Calculated properties

Task: estimate the PET-OMat-S (machine-learned potential) result for Pb4 S3 Se2 Sn1 (space group #139).
Answer: Hill shear modulus 24.04 GPa, Hill-averaged Young's modulus 61.83 GPa, elastic constant C11 79.10 GPa, elastic constant C12 51.02 GPa, elastic constant C13 13.96 GPa and elastic constant C33 116.8 GPa

Task: estimate the HSE06 result for Al3 As6 Ga2 In1 (space group #156) (under uniaxial strain of -0.8% in the [112̄0] direction).
Answer: CBM effective mass 0.17 m0

Task: estimate the PBEsol result for AuCuBr6 (space group R-3) (-2% biaxial strain in the (0001) plane).
Answer: ΔE vs. the undeformed cell 1.203 meV atom⁻¹ and average in-plane stress (σxx + σyy)/2 (tensile > 0) -0.345 GPa

Q: What does TASK give for orthorhombic magnesium silicon nitride?
A: The directionally averaged hole effective mass (harmonic mean) is 1.403 m0.

Q: What does GAM give for Au1 Ni2 Zr5 (space group #115)?
A: The E_form is -0.02 eV atom⁻¹.

Q: What does TASK give for Al6 S1 Se5 (space group #156) (0.5 GPa) (remark: doubtful)?
A: The CBM effective mass is 0.55 m0.

Q: What does PBEsol give for TiNi4Al3 (space group I4/mmm) (on the lattice of TiNi4In3)?
A: The D(E) averaged from about 0.2 eV below to about 0.2 eV above EF is 0.513 states/eV per atom.

Task: estimate the PET-OMAD-S (machine-learned potential) result for Pd1 Pt1 Si1 (space group #129).
Answer: E − E(Pnma) 83.83 meV atom⁻¹

Q: What does r2SCAN+rVV10 give for S5 Se1 Zr3 (space group #146)?
A: The mass density is 4.048 g/cm³, the mean nearest-neighbor separation is 2.578 Å, the lattice constant a is 6.396 Å, the cell parameter along the c axis is 17.82 Å and the ⟨d⟩ from the Zr site to its 6 NNs is 2.587 Å.

Task: estimate the r2SCAN result for ordered Zn₁.₅Cd₀.₅GaNO₂ (space group #1) (under uniaxial strain of +1.5% in the [100] direction).
Answer: directionally averaged hole effective mass (harmonic mean) 0.483 m0, ΔE vs. the undeformed cell 1.819 meV atom⁻¹ and stress along the uniaxial loading direction (positive for tension) 3.241 GPa

Task: estimate the HSE06 result for ZnSb₂O₆ (zinc antimonate) (space group #12) (5 GPa).
Answer: CBM effective mass 0.27 m0

Task: estimate the PBEsol result for Fe6 Ga2 N1 (space group #225) (remark: doubtful: the cell is unstable against strain in DFT).
Answer: bulk modulus K 234 GPa

Q: What does rSCAN give for WZ aluminum arsenide (under uniaxial strain of +1% in the [0001] direction)?
A: The calculated energy gap is 2.01 eV.
In experiments on unstrained AlAs (cubic, F-43m), the band gap is 2.16 eV (indirect).

Q: What does PBEsol give for Mo1 Ti3 Zn2 (space group #65)?
A: The calculated energy gap is 0.00 eV.

Q: What does v2-sregTM give for Co5 Ta3 (space group #65)?
A: The D(E) averaged from about 0.2 eV below to about 0.2 eV above EF is 0.896 states/eV per atom.

Task: estimate the HSE06+D3(BJ) result for C₁₄H₈CuAs₆O₂ (space group #2) (3 GPa).
Answer: D(E) averaged from about 0.4 eV below to about 0.4 eV above EF 0.072 states/eV per atom

Q: What does rev-vdW-DF2 give for SeO₂ (selenium dioxide) (space group #26) (-2% biaxial strain parallel to (010)) (remark: doubtful: it relaxed to a cell whose proportions differ from the given one's by over 8%)?
A: The CBM effective mass is 1.39 m0.

Task: estimate the HSE06 result for K₄CdCl₆ (potassium hexachlorocadmate) (space group #167) (+1.5% biaxial strain parallel to (0001)).
Answer: mean atomic volume 30.2 Å3/atom
Measurements on unstrained K4CdCl6 (R-3c) find a volume of 28.19 Å³/atom (diffraction).

Task: estimate the PET-OMat-S (machine-learned potential) result for Ni3 Pt2 Ru1 (space group #156).
Answer: bulk modulus K 227 GPa

Q: What does PBEsol give for Al3 As1 In1 N3 (space group #8)?
A: The D(E) averaged from about 0.2 eV below to about 0.2 eV above EF is 0.178 states/eV per atom.

Q: What does PBEsol+D3(BJ) give for CH6BF4N3 (space group R3m) (at 3 GPa)?
A: The lowest Γ-point phonon frequency excluding acoustic modes (imaginary reported as negative) is 78.56 cm-1.

Q: What does r2SCAN give for Mg3PtGa3Ge2 (space group P-62m)?
A: The D(E) averaged from about 0.2 eV below to about 0.2 eV above EF is 0.165 states/eV per atom.

Q: What does r2SCAN give for HfV2In (space group P4/mmm) (on the lattice of HfZr2In)?
A: The bulk modulus K is 40 GPa.

Task: estimate the PET-OMat-S (machine-learned potential) result for Mo1 N2 Nb1 (space group #164).
Answer: bulk modulus K 320 GPa

Task: estimate the LDA result for Sn3Si4C2Ge5 (space group R3m).
Answer: E_form 0.41 eV atom⁻¹

Q: What does PBEsol give for S2 Sc2 Te1 (space group #71) (-1.5% biaxial strain parallel to (001))?
A: The directionally averaged hole effective mass (harmonic mean) is 0.234 m0, the ΔE vs. the undeformed cell is 5.173 meV atom⁻¹ and the average in-plane stress (σxx + σyy)/2 (tensile > 0) is -2.199 GPa.

Q: What does vdW-DF-C09 give for In2 Mn7 O6 (space group #12)?
A: The total magnetic moment per atom is 1.88 μ_B/atom.

Q: What does rVV10 give for C₁₈H₄Cl₄As₄S₄ (space group #2) (remark: doubtful)?
A: The directionally averaged hole effective mass (harmonic mean) is 3.121 m0.

Q: What does HISS give for Gd3 O3 Sb1 (space group #12) (20 GPa) (remark: not the ground state)?
A: The calculated energy gap is 1.21 eV.

Q: What does MACE-MPA-0 (machine-learned potential) give for ordered Ba₀.₅Sr₀.₅LiP (space group #164)?
A: The E_form is -0.95 eV atom⁻¹.

Task: estimate the evGW@r2SCAN result for C2 N2 O3 (space group #62).
Answer: calculated min. direct gap 7.744 eV

Task: estimate the PBEsol+DMFT result for In2 Mo1 O8 Sb1 (space group #65).
Answer: calculated energy gap 0.91 eV